Computed values

r2SCAN meta-GGA predicts that ZnHg3S3Se (Pm, monoclinic) (remark: doubtful) has an energy of formation of -0.37 eV per atom. DFT-LDA predicts that NaTl3Li4S4 (P-43m) has an energy of formation of -0.82 eV per atom. PET-OMAD-S (machine-learned potential) predicts that Bi2SeTe2 (R-3m, rhombohedral) (remark: doubtful: it includes the strain energy of another functional's geometry) has an energy of formation of -0.30 eV per atom. Experimentally, it has a formation enthalpy of -101.6 kJ/mol (powder, 298 K, EMF of concentration cells). DFT (PBEsol) gives Mo2Co2NiSi4 (P3m1) an energy of formation of -0.25 eV per atom.